Computed values

Formula; Symmetry; System; expt.; Theory; Average volume per atom [A^3/atom]
wurtzite BN; -; +0.5% axial strain in the [0001] direction; unstrained BN (F-43m): volume 5.91 Å³/atom (diffraction); GGA-PBEsol; 5.9
N2OSi2; #44; -; N2OSi2 (Cmc21): volume 11.70 Å³/atom (diffraction); GGA-PBE; 12.3